{"formula": "ThTcCoSi₂", "sg": "Cccm", "xc": "r²SCAN", "mean atomic volume [Å^3/atom]": 16.7}
{"formula": "NiPt₂Be₃", "sg": "P-3m1", "xc": "r²SCAN", "mean atomic volume [Å^3/atom]": 10.5}
{"formula": "CoFe4Se4", "sg": "I4/m", "xc": "r²SCAN", "mean atomic volume [Å^3/atom]": 17.0}
{"formula": "PbCu₂O₄", "sg": "I4₁/a", "xc": "r²SCAN+U+rVV10", "mean atomic volume [Å^3/atom]": 10.8}
{"formula": "Ba2AsF", "sg": "Pnma", "xc": "HSE06+D3", "mean atomic volume [Å^3/atom]": 33.6}
{"formula": "K2LiVO4", "sg": "C2/m", "xc": "r²SCAN", "mean atomic volume [Å^3/atom]": 15.0, "lab value": "volume = 15.24 Å³/atom (diffraction)"}
{"formula": "Ba8Hf6O19(O2)", "sg": "C2", "xc": "r²SCAN", "mean atomic volume [Å^3/atom]": 15.2}
{"formula": "Co3Mn4O14", "sg": "P42/mnm", "xc": "r²SCAN+U+rVV10", "mean atomic volume [Å^3/atom]": 8.9}
{"formula": "scandium zirconate (Sc₄Zr₃O₁₂)", "sg": "R-3", "xc": "HSE", "mean atomic volume [Å^3/atom]": 11.6}
{"formula": "Ag₂Mg₃Te₄", "sg": "P-43m", "xc": "r²SCAN+rVV10", "mean atomic volume [Å^3/atom]": 30.6}
{"formula": "cobalt(III) oxide (Co₂O₃)", "sg": "I4₁/amd", "xc": "r²SCAN+U", "mean atomic volume [Å^3/atom]": 9.8}
{"formula": "Ti₁₀O₁₉", "sg": "C2/m", "xc": "r²SCAN", "mean atomic volume [Å^3/atom]": 11.9}